Q: What does vdW-DF2 give for diiron phosphide (P-62m)?
A: The isotropic shear modulus is 72.4 GPa, the orientation-averaged Young's modulus is 190 GPa, the aggregate Poisson's ratio is 0.313, the C11 is 272 GPa, the C12 is 125 GPa and the C13 is 121 GPa.

Task: estimate the r2SCAN+D4 result for cubic perovskite thallium manganese trichloride.
Answer: isotropic shear modulus 20.4 GPa, orientation-averaged Young's modulus 52.4 GPa, aggregate Poisson's ratio 0.284, C11 71.0 GPa, C12 25.2 GPa and C13 25.2 GPa

Task: estimate the r²SCAN result for K2Hg(CN)4 (Fd-3m).
Answer: isotropic shear modulus 2.66 GPa, orientation-averaged Young's modulus 7.59 GPa, aggregate Poisson's ratio 0.427, C11 22.3 GPa, C12 14.7 GPa and C13 14.7 GPa

Task: estimate the DFT-LDA result for C15 ZrMo2 (Fd-3m).
Answer: isotropic shear modulus 58.3 GPa, orientation-averaged Young's modulus 160 GPa, aggregate Poisson's ratio 0.374, C11 278 GPa, C12 178 GPa and C13 178 GPa
Experimentally, it has a shear modulus of 66.1 GPa (C15 Laves, polycrystal, corrected for porosity, sample contains 5% Mo, pulse-echo ultrasound).

Task: estimate the rev-vdW-DF2 result for hcp osmium.
Answer: isotropic shear modulus 268 GPa, orientation-averaged Young's modulus 660 GPa, aggregate Poisson's ratio 0.233, C11 754 GPa, C12 230 GPa and C13 226 GPa
When it is measured, the shear modulus is 275.2 GPa (single crystal, Hill average of measured single-crystal constants), the Young's modulus is 620 GPa (hexagonal, 298 K), the Poisson's ratio is 0.25 (hexagonal, 293 K), the C11 is 749.5 GPa (single crystal, 300 K), the C12 is 229.9 GPa (single crystal, 300 K) and the C13 is 217.8 GPa (single crystal, 300 K).

Q: What does vdW-DF-cx give for filled skutterudite LaRu4P12?
A: The isotropic shear modulus is 104 GPa, the orientation-averaged Young's modulus is 260 GPa, the aggregate Poisson's ratio is 0.251, the C11 is 311 GPa, the C12 is 106 GPa and the C13 is 106 GPa.

Q: What does rVV10 give for orthorhombic caesium lead bromide (remark: it relaxed far from the starting structure)?
A: The isotropic shear modulus is 6.42 GPa, the orientation-averaged Young's modulus is 17.2 GPa, the aggregate Poisson's ratio is 0.337, the C11 is 32.7 GPa, the C12 is 14.2 GPa and the C13 is 17.3 GPa.
Measurements on it find a Young's modulus of 15.8 GPa.

Q: What does HSEsol give for beta-Ga2O3 (C2/m)?
A: The isotropic shear modulus is 82.7 GPa, the orientation-averaged Young's modulus is 217 GPa, the aggregate Poisson's ratio is 0.311, the C11 is 255 GPa, the C12 is 132 GPa and the C13 is 146 GPa.
In the lab, Ga2O3 (C2/m) shows a shear modulus of 88 GPa (β, 298 K, Voigt average of measured single-crystal stiffnesses), a Young's modulus of 228 GPa (β, Voigt average from measured single-crystal stiffnesses) and a Poisson's ratio of 0.295 (β, single crystal).

Q: What does rev-vdW-DF2 give for nickel (Fm-3m)?
A: The isotropic shear modulus is 99.1 GPa, the orientation-averaged Young's modulus is 257 GPa, the aggregate Poisson's ratio is 0.297, the C11 is 294 GPa, the C12 is 170 GPa and the C13 is 170 GPa.
Measurements on Ni (Fm-3m) find a shear modulus of 77 GPa (annealed), a Young's modulus of 200 GPa (fcc), a Poisson's ratio of 0.31 (293 K), a C11 of 245 GPa (fcc) and a C12 of 147.3 GPa (cubic, single crystal, 298 K).

Q: What does r2SCANh give for chalcopyrite copper indium ditelluride?
A: The isotropic shear modulus is 22.4 GPa, the orientation-averaged Young's modulus is 58.5 GPa, the aggregate Poisson's ratio is 0.303, the C11 is 68.3 GPa, the C12 is 40.6 GPa and the C13 is 40.1 GPa.
Experiment gives CuInTe2 (I-42d) a Young's modulus of 64 GPa (chalcopyrite, ultrasound) and a Poisson's ratio of 0.313.

Task: estimate the rev-vdW-DF2 result for pyrite ferrous disulfide (Pa-3).
Answer: isotropic shear modulus 141 GPa, orientation-averaged Young's modulus 328 GPa, aggregate Poisson's ratio 0.165, C11 415 GPa, C12 37.7 GPa and C13 37.7 GPa
Experimentally, FeS2 (Pa-3) has a shear modulus of 132.5 GPa (pyrite), a Young's modulus of 286.8 GPa (pyrite, 298 K, average value), a Poisson's ratio of 0.15 (pyrite, isotropic polycrystalline average), a C11 of 361 GPa (cubic, single crystal) and a C12 of 31 GPa (single crystal, ultrasonic).

Q: What does PBE+D3 give for modified-fluorite ruthenia?
A: The isotropic shear modulus is 154 GPa, the orientation-averaged Young's modulus is 392 GPa, the aggregate Poisson's ratio is 0.276, the C11 is 475 GPa, the C12 is 200 GPa and the C13 is 200 GPa.

Task: estimate the rev-vdW-DF2 result for neodymium hexaboride (Pm-3m).
Answer: isotropic shear modulus 110 GPa, orientation-averaged Young's modulus 274 GPa, aggregate Poisson's ratio 0.243, C11 469 GPa, C12 32.3 GPa and C13 32.3 GPa
Experimentally, it has a C11 of 469 GPa (single crystal, 200 K, ultrasonic) and a C12 of 73 GPa (single crystal, 200 K, ultrasonic).

Q: What does revPBE give for hcp Ho (P63/mmc)?
A: The isotropic shear modulus is 27.9 GPa, the orientation-averaged Young's modulus is 68.1 GPa, the aggregate Poisson's ratio is 0.223, the C11 is 78.4 GPa, the C12 is 23.4 GPa and the C13 is 20.6 GPa.
Measurements on it find a shear modulus of 26.3 GPa (hcp, 300 K), a Young's modulus of 65.2 GPa (hcp, 300 K), a Poisson's ratio of 0.26 (hcp), a C11 of 76.5 GPa (single crystal), a C12 of 24.8 GPa (hcp, single crystal, 300 K) and a C13 of 21 GPa (hexagonal, single crystal, 298 K).

Task: estimate the vdW-DF3-opt2 result for BaV2O6·H2O (P212121).
Answer: isotropic shear modulus 18.0 GPa, orientation-averaged Young's modulus 46.2 GPa, aggregate Poisson's ratio 0.282, C11 63.5 GPa, C12 31.4 GPa and C13 24.7 GPa

Task: estimate the rVV10 result for MnAl2O4 spinel (Fd-3m).
Answer: isotropic shear modulus 74.2 GPa, orientation-averaged Young's modulus 196 GPa, aggregate Poisson's ratio 0.319, C11 253 GPa, C12 144 GPa and C13 144 GPa
Experimentally, it has a shear modulus of 88.7 GPa (single crystal, Brillouin scattering), a C11 of 271.3 GPa (single crystal, Brillouin scattering) and a C12 of 164.8 GPa (single crystal, Brillouin scattering).

Task: estimate the vdW-DF3-opt2 result for hafnium tin carbide MAX phase.
Answer: isotropic shear modulus 90.2 GPa, orientation-averaged Young's modulus 225 GPa, aggregate Poisson's ratio 0.245, C11 252 GPa, C12 69.3 GPa and C13 106 GPa
When it is measured, the Young's modulus is 237 GPa (211 MAX phase).

Q: What does SCAN give for fluorite-type AuIn2?
A: The isotropic shear modulus is 28.0 GPa, the orientation-averaged Young's modulus is 75.6 GPa, the aggregate Poisson's ratio is 0.351, the C11 is 118 GPa, the C12 is 67.7 GPa and the C13 is 67.7 GPa.

Task: estimate the GGA-PBEsol result for cubic GaV4S8.
Answer: isotropic shear modulus 51.7 GPa, orientation-averaged Young's modulus 130 GPa, aggregate Poisson's ratio 0.258, C11 147 GPa, C12 61.4 GPa and C13 61.4 GPa

Q: What does SCAN give for YbAs (Fm-3m)?
A: The isotropic shear modulus is 34.5 GPa, the orientation-averaged Young's modulus is 88.2 GPa, the aggregate Poisson's ratio is 0.278, the C11 is 162 GPa, the C12 is 18.3 GPa and the C13 is 18.3 GPa.
As measured, YbAs (Fm-3m) has a C11 of 250.5 GPa (NaCl structure, single crystal, Brillouin scattering) and a C12 of 147.8 GPa (NaCl structure, single crystal, Brillouin scattering).

Task: estimate the r2SCAN+D3 result for galena (lead monosulfide) (Fm-3m).
Answer: isotropic shear modulus 33.3 GPa, orientation-averaged Young's modulus 84.4 GPa, aggregate Poisson's ratio 0.267, C11 148 GPa, C12 16.5 GPa and C13 16.5 GPa
In experiments on it, the shear modulus is 32.6 GPa (galena, 293 K), the Young's modulus is 70.4 GPa (ultrasonic pulse echo), the Poisson's ratio is 0.27 (polycrystal, PECS sintered), the C11 is 127 GPa (rock salt, 300 K) and the C12 is 29.8 GPa (cubic).

Task: estimate the rev-vdW-DF2 result for face-centered cubic aluminium.
Answer: isotropic shear modulus 28.0 GPa, orientation-averaged Young's modulus 74.9 GPa, aggregate Poisson's ratio 0.336, C11 110 GPa, C12 59.4 GPa and C13 59.4 GPa
Experimentally, it has a shear modulus of 25 GPa (fcc, 298 K), a Young's modulus of 69 GPa (293 K), a Poisson's ratio of 0.33 (cast), a C11 of 108 GPa (fcc, single crystal, 298 K) and a C12 of 60.7 GPa (fcc, single crystal).

Q: What does MS2 give for CdI2-type cobaltous bromide?
A: The isotropic shear modulus is 7.57 GPa, the orientation-averaged Young's modulus is 19.3 GPa, the aggregate Poisson's ratio is 0.273, the C11 is 63.9 GPa, the C12 is 21.7 GPa and the C13 is 4.6 GPa.

Q: What does PBE0 give for delta-dinickel silicide?
A: The isotropic shear modulus is 80.6 GPa, the orientation-averaged Young's modulus is 214 GPa, the aggregate Poisson's ratio is 0.328, the C11 is 208 GPa, the C12 is 180 GPa and the C13 is 156 GPa.
In the lab, Ni2Si (Pnma) shows a Young's modulus of 160.88 GPa.

Task: estimate the r2SCAN+D3 result for GdB6 (Pm-3m).
Answer: isotropic shear modulus 105 GPa, orientation-averaged Young's modulus 265 GPa, aggregate Poisson's ratio 0.258, C11 500 GPa, C12 23.6 GPa and C13 23.6 GPa
In experiments on GdB6 (Pm-3m), the Young's modulus is 209 GPa (polycrystal, 96.7% dense), the C11 is 467 GPa (single crystal, 200 K, ultrasonic) and the C12 is 51 GPa (single crystal, 200 K, ultrasonic).

Q: What does rVV10 give for L12 Cu3Au (Pm-3m)?
A: The isotropic shear modulus is 42.3 GPa, the orientation-averaged Young's modulus is 115 GPa, the aggregate Poisson's ratio is 0.360, the C11 is 169 GPa, the C12 is 121 GPa and the C13 is 121 GPa.
As measured, Cu3Au (Pm-3m) has a C11 of 190.7 GPa (single crystal) and a C12 of 138.3 GPa (fcc, single crystal, ordered). As measured, Cu3Au (fcc, Fm-3m) has a Young's modulus of 114.74 GPa (polycrystal).

Task: estimate the revPBE+D3 result for 2H-molybdenum(IV) selenide (P63/mmc).
Answer: isotropic shear modulus 52.6 GPa, orientation-averaged Young's modulus 125 GPa, aggregate Poisson's ratio 0.192, C11 197 GPa, C12 41.0 GPa and C13 18.0 GPa
In the lab, it shows a C11 of 191 GPa (single crystal, micro-Brillouin light scattering) and a C12 of 49 GPa (single crystal, micro-Brillouin light scattering).

Task: estimate the HSE result for rock-salt YS (Fm-3m).
Answer: isotropic shear modulus 47.4 GPa, orientation-averaged Young's modulus 123 GPa, aggregate Poisson's ratio 0.297, C11 244 GPa, C12 30.0 GPa and C13 30.0 GPa
Experiment gives it a shear modulus of 48.9 GPa (from the elastic constants, on a single crystal), a Young's modulus of 125.5 GPa (single crystal, isotropic average of ultrasonic single-crystal elastic constants), a Poisson's ratio of 0.284 (single crystal, isotropic average of ultrasonic single-crystal elastic constants), a C11 of 250 GPa and a C12 of 20 GPa.

Task: estimate the MS2 result for ScF3 (Pm-3m).
Answer: isotropic shear modulus 42.8 GPa, orientation-averaged Young's modulus 112 GPa, aggregate Poisson's ratio 0.306, C11 252 GPa, C12 18.3 GPa and C13 18.3 GPa

Task: estimate the BLYP result for Ca4GdO(BO3)3 (Cm).
Answer: isotropic shear modulus 42.5 GPa, orientation-averaged Young's modulus 111 GPa, aggregate Poisson's ratio 0.301, C11 156 GPa, C12 57.5 GPa and C13 67.9 GPa

Task: estimate the revPBE+D3 result for grossular (Ca3Al2Si3O12).
Answer: isotropic shear modulus 102 GPa, orientation-averaged Young's modulus 252 GPa, aggregate Poisson's ratio 0.235, C11 304 GPa, C12 85.9 GPa and C13 85.9 GPa
In experiments on it, the shear modulus is 106 GPa (cubic garnet, ceramic, 300 K, Brillouin spectroscopy), the Poisson's ratio is 0.24 (grossular), the C11 is 321.7 GPa (grossular, garnet, single crystal, 298 K, 99 mol% grossular) and the C12 is 91.2 GPa (grossular, garnet, single crystal, 298 K, 99 mol% grossular).

Q: What does BEEF-vdW give for rock-salt potassium fluoride?
A: The isotropic shear modulus is 16.1 GPa, the orientation-averaged Young's modulus is 40.2 GPa, the aggregate Poisson's ratio is 0.248, the C11 is 54.9 GPa, the C12 is 12.5 GPa and the C13 is 12.5 GPa.
In experiments on it, the shear modulus is 16.4 GPa, the Young's modulus is 41 GPa, the Poisson's ratio is 0.28, the C11 is 64.9 GPa (cubic, single crystal, 295 K) and the C12 is 14.6 GPa (single crystal, 300 K).